Calculated properties

Task: estimate the r2SCAN result for Rb2Cd(SeO3)2 [R-3m].
Answer: V/N 17.1 A^3/atom
When it is measured, the volume is 17.07 Å³/atom (298 K, diffraction).

Task: estimate the r2SCAN+rVV10 result for Rb$_{2}$TeSe$_{2}$ [Cmc2$_{1}$, no. 36].
Answer: V/N 34.5 A^3/atom